Computed values

| compound | space group | system | method | remark | result | experiment |
|---|---|---|---|---|---|---|
| LiNbO3-type ZnGeO₃ | R3c | Ga atom occupying a Zn lattice site (GaZn), 1 in 8 | r2SCAN+D3(BJ)-ATM | - | substitution energy E_sub 0.77 eV | - |
| BaMgO₂ (010) | Pnma | 5.2 Å film | HSE06 | - | IP 4.55 eV | - |
| ordered NbW₀.₈Mo₀.₂ (101) | P4/mmm | 6.3 Å film | HSE06 | - | workfunction 3.87 eV | - |
| PbSnPo2 | R-3m | - | PET-MAD-S 1.6 (machine-learned potential) | without LO-TO splitting | maximum zone-center phonon frequency (no LO-TO splitting) 82 cm-1 | - |
| Ti₇Rh (100) | Immm | 7.7 Å film | PBEsol | - | N(E) within ~0.2 eV of E_F 1.527 states/eV per atom | - |
| Ni₃GeSi₂ | - | (001)-oriented slab, about 8 Å thick ({101} on the underlying tetragonal axes), with Co for the outermost Ni | r2SCAN | - | net spin moment 0.18 μ_B/atom | - |
| PdAsS | P213 | (001) surface, 8.9 Å film | MACE-MPA-0 (machine-learned potential) | - | surface energy 0.48 J m-2 | - |
| ordered RuCl₂.₅I₀.₅ | Amm2 | - | BEEF-vdW | - | N(E) within ~0.4 eV of E_F 0.739 states/eV per atom | - |
| A15 Nb₃Si | - | - | WC | - | N(E) within ~0.4 eV of E_F 1.107 states/eV per atom | - |
| YZrN₂ | R3̄m | - | r2SCAN | - | a 3.324 Å; unit-cell parameter c 16.48 Å; crystallographic density D_x 6.572 g cm⁻³; ⟨d_NN⟩ 2.332 Å; shortest interatomic contact 2.302 Å | - |
| TaNO | I41md | (110) surface, 9.7 Å film | PBEsol | - | surface energy 1.82 J m-2 | - |
| V₃W | Fm3̄m | neutral vanadium vacancy defect (Va_V) (next to 8 V), 32-atom cell | r2SCAN | - | N(E) within ~0.4 eV of E_F 1.307 states/eV per atom | - |
| Mg₂Rh | - | (110)-oriented slab, about 11 Å thick | r2SCAN | - | workfunction 4.07 eV | - |
| ErTiGe | P4/nmm | - | LDA+U | - | N(E) within ~0.2 eV of E_F 2.266 states/eV per atom; near-E_F spin polarization -51.37 %; highest spin moment of any atom 2.327 Bohr magnetons | ordered moment 8.6 μB (for Er, give or take 0.2, at 2 K, by neutron diffraction, on a powder) |
| NbAu₄ | - | (0001)-oriented slab, about 12 Å thick ({111} on the underlying cubic axes), with Hg for the outermost Au | MGGAC | - | N(E) within ~0.2 eV of E_F 0.592 states/eV per atom | - |
| BaThSb₂ (112̄0) | R3̄m | 4.6 Å film | HSE06 | - | electron affinity (EA) 2.73 eV | - |
| Ti₆RhCu (100) | I4/mmm | 6.4 Å film | r2SCAN | - | N(E) within ~0.2 eV of E_F 1.330 states/eV per atom | - |
| Y3ScIn4 | P4/mmm | - | r2SCAN+rVV10 | - | formation energy -0.61 eV/atom | - |
| ScAgTe₂O₈ (010) | Cmmm | 7.1 Å film | r2SCAN | - | IP 5.88 eV | - |
| Zr₂WGe₂ (100) | P4/mbm | 13.6 Å film | TASK | - | N(E) within ~0.2 eV of E_F 0.532 states/eV per atom | - |
| TiAg₂ (101̄1) | P6/mmm | 8.9 Å film | rev-vdW-DF2 | - | N(E) within ~0.2 eV of E_F 1.107 states/eV per atom | - |
| VCl3 | R-3 | sheet, 1 layer | rev-vdW-DF2 | - | net spin moment 0.50 μ_B/atom | - |
| Ca₂LaYAl₄Si₄ | C2/m | - | LDA | - | volume per atom 20.7 Å³ per atom | - |
| In3GaAl4As8 | Pm | - | PBEsol | - | VRH shear modulus G 34.26 GPa; Young's modulus (Voigt–Reuss–Hill average) 87.48 GPa; Poisson's ratio (Voigt–Reuss–Hill average) 0.277; Vickers hardness H_V from an empirical formula 5.174 GPa | - |